We ran DFT (r2SCAN) on NaSr2BrO6 (C2/m) and found that its D_calc is 4.98 g/cc and its crystal binding energy relative to isolated atoms is 3.86 eV/atom.
We ran r2SCAN+U on ScU3O6(OH)6 (R-3) and found that its ΔHf is -2.53 eV/atom.
When SrV2O6 (strontium metavanadate) (C2/m) is calculated with hybrid DFT (HSE06), the calculated minimum vertical gap between the valence and conduction bands is 4.49 eV.
We ran r2SCAN+rVV10 on RbAuZnSb2 (P42/mmc) and found that its D_calc is 6.98 g/cc, its crystal binding energy relative to isolated atoms is 2.64 eV/atom and its DOS at EF is 0.28 per eV per atom.
We ran hybrid DFT (HSE06) on CsBrCl3 (I4/mmm) and found that its calculated band gap is 2.35 eV.
When SnSb2Te4 (R3m) is calculated with r2SCAN+rVV10, the ΔHf is -0.17 eV/atom. Measurements on SnSb2Te4 (R-3m) find a formation enthalpy of -143.6 kJ/mol (powder, 298 K, EMF of concentration cells).
We ran hybrid DFT (HSE06) on Ag2PdBr6 (R-3) and found that its calculated minimum vertical gap between the valence and conduction bands is 1.41 eV.
We ran DFT (r2SCAN) on BaGdAuSe3 (Cmcm) and found that its D_calc is 7.39 g/cc, its energy relative to competing phases is 15 meV atom⁻¹ and its crystal binding energy relative to isolated atoms is 4.58 eV/atom.
When MoNCl3 (molybdenum(VI) nitride trichloride) (I4/m) is calculated with DFT-PBE, the ΔHf is -0.73 eV/atom.
When Ba4Fe4O9 (Pmmm) is calculated with r2SCAN+U, the D_calc is 5.88 g/cc and the DOS at EF is 0.04 per eV per atom.
We ran DFT-PBE on GaBN2 (I-42d) and found that its ΔHf is -0.61 eV/atom.
When MoPt2 (Immm) is calculated with DFT (r2SCAN), the D_calc is 17.81 g/cc, the energy relative to competing phases is -70 meV atom⁻¹, the crystal binding energy relative to isolated atoms is 6.05 eV/atom and the DOS at EF is 0.60 per eV per atom.
We ran DFT (r2SCAN) on MnIBr (Pmn21) and found that its ΔHf is -0.97 eV/atom.
When InGaS2 (R3m) is calculated with r2SCAN+rVV10, the volume is 23.9 Å^3/atom.
When LaYAl2O6 (P21/m) is calculated with DFT-PBE, the D_calc is 5.78 g/cc and the crystal binding energy relative to isolated atoms is 6.66 eV/atom.
We ran DFT (r2SCAN) on Y3Co2 (Pnnm) and found that its volume is 23.2 Å^3/atom. When it is measured, the volume is 22.86 Å³/atom (diffraction).
When Na2Zn(CO3)2 (R-3) is calculated with DFT (r2SCAN), the D_calc is 3.37 g/cc and the crystal binding energy relative to isolated atoms is 5.00 eV/atom.
When IrIn4 (Im-3m) is calculated with DFT (r2SCAN), the net magnetization is 0.00 Bohr magnetons per atom.
We ran r2SCAN+rVV10 on Rb3K5Be8O12 (R3) and found that its volume is 13.4 Å^3/atom.
When CsNa3Th2F12 (R3) is calculated with DFT (r2SCAN), the D_calc is 5.03 g/cc and the energy relative to competing phases is 33 meV atom⁻¹.
When LiLuTe2 (P-421m) (compare: structure) is calculated with BEEF-vdW, the energy of formation ΔEf at the BEEF-vdW level is -1.197 eV/atom, the BEEF-vdW ensemble spread in E_form is 0.098 eV/atom, the ensemble standard deviation of the energy relative to the lower-energy structure reported in its trial is 19 meV atom⁻¹ and the ensemble probability of being more stable than the lower-energy structure reported in its trial is 1 %.
We ran DFT (r2SCAN) on Zr2Mo3B14 (P-6m2) and found that its net magnetization is 0.00 Bohr magnetons per atom.
When BaLu2Se4 (P2/m) is calculated with HSEsol, the net magnetization is 0.00 Bohr magnetons per atom.
When Heusler LuPd2Pb is calculated with DFT (r2SCAN), the net magnetization is 0.00 Bohr magnetons per atom.